YbAuIn (P-62m): calculated and measured properties

Lattice constant a
- experiment: 7.713 Å (X-ray diffraction)
- calculated, r²SCAN: 7.846 Å

Lattice constant c
- experiment: 4.027 Å (Fe2P type, X-ray powder diffraction)
- experiment: 4.029 Å
- experiment: 4.029 Å (X-ray diffraction)
- calculated, r²SCAN: 3.871 Å

Volume
- experiment: 23.06 Å³/atom (293 K, diffraction)
- experiment: 23.02 Å³/atom (diffraction)
- calculated, PBE: 23.8 Å³/atom
- calculated, PBEsol: 22.3 Å³/atom
- calculated, r²SCAN: 23.01 Å³/atom
- calculated, PET-OMat-S (machine-learned potential): 22.42 Å³/atom